Calculated properties

Within Stillinger-Weber (force field), Cd2Zn4S3Se3 in P3m1 (+1% biaxial strain in the (10-10) plane) is found to have an average volume per atom of 23 Å3/atom. TiMo2Al9 in Fmmm was studied in PET-OMat-S (machine-learned potential), where its average volume per atom equals 15 Å3/atom. B4NP2As in Pm was studied in DFT-r2SCAN, where its average volume per atom equals 11 Å3/atom. zinc-blende AlAs in F-43m (+0.75% biaxial strain in the (001) plane) was studied in PET-OMat-S (machine-learned potential), where its average volume per atom equals 24 Å3/atom. Experimentally, unstrained AlAs (F-43m) has a volume of 22.67 Å³/atom (diffraction). Ge3C in R-3m (+2.4% biaxial strain in the (0001) plane) was studied in GFN1-xTB (tight binding), where its average volume per atom equals 19 Å3/atom. SnGe3 in R3m was studied in GFN1-xTB (tight binding), where its average volume per atom equals 26 Å3/atom. A15 trivanadium silicide (-3% uniaxial strain along [110]) was studied in MS-PBEl, where its average volume per atom equals 13 Å3/atom. Experiment gives unstrained V3Si (Pm-3n) a volume of 13.24 Å³/atom (diffraction). BaBi2S4 in R-3m was studied in r²SCAN+rVV10, where its average volume per atom equals 28 Å3/atom. Within r²SCAN+D3(BJ)-ATM, chalcopyrite magnesium silicon arsenide (at 0.5 GPa) is found to have an average volume per atom of 23 Å3/atom. L10 NiPt was studied in AM05, where its average volume per atom equals 13 Å3/atom. WSSe in R3m was studied in GFN1-xTB (tight binding) (remark: doubtful: it relaxed to a cell whose proportions differ from the given one's by over 8%), where its average volume per atom equals 18 Å3/atom. Within HSE12, TaTiMn in Imma (remark: doubtful: it relaxed to a cell whose proportions differ from the given one's by over 8%) is found to have an average volume per atom of 15 Å3/atom. Within DFT-PBEsol, lanthanum trialuminide (LaAl3) in Pm-3m is found to have an average volume per atom of 21 Å3/atom. tin dioxide (SnO2) in Ima2 was studied in CAM-B3LYP, where its average volume per atom equals 28 Å3/atom. In the lab, SnO2 (P42/mnm) shows a volume of 11.92 Å³/atom (diffraction). SrCuGe in P63/mmc was studied in DFT-HSE06, where its average volume per atom equals 24 Å3/atom. Within DFT-HSE06, Au2AgZn in P4/mmm is found to have an average volume per atom of 17 Å3/atom. Cd2Hg4STe5 in P3m1 (+1.5% uniaxial strain along [1-100]) was studied in Stillinger-Weber (force field), where its average volume per atom equals 32 Å3/atom. Cs2KRbAu2P2 in Pm was studied in SevenNet-l3i5 (machine-learned potential), where its average volume per atom equals 34 Å3/atom. YMnFeGe2 in I-4m2 was studied in PET-OMat-S (machine-learned potential), where its average volume per atom equals 17 Å3/atom. Within r²SCAN+SOC, Hg4SiGe3Te4 in P3m1 (-0.75% biaxial strain in the (0001) plane) is found to have an average volume per atom of 27 Å3/atom. Within rMS-RPBEl, LaCuSn3 in I4mm is found to have an average volume per atom of 25 Å3/atom. Within r²SCAN+D3(BJ), Cu2ZnBr4 in I-42m is found to have an average volume per atom of 25 Å3/atom. Within r²SCAN+D4, BeMg4S4Te in R3m is found to have an average volume per atom of 23 Å3/atom. Within DFT-HSE06, NaAlSe2 in C2/c (+0.8% biaxial strain in the (001) plane) is found to have an average volume per atom of 26 Å3/atom.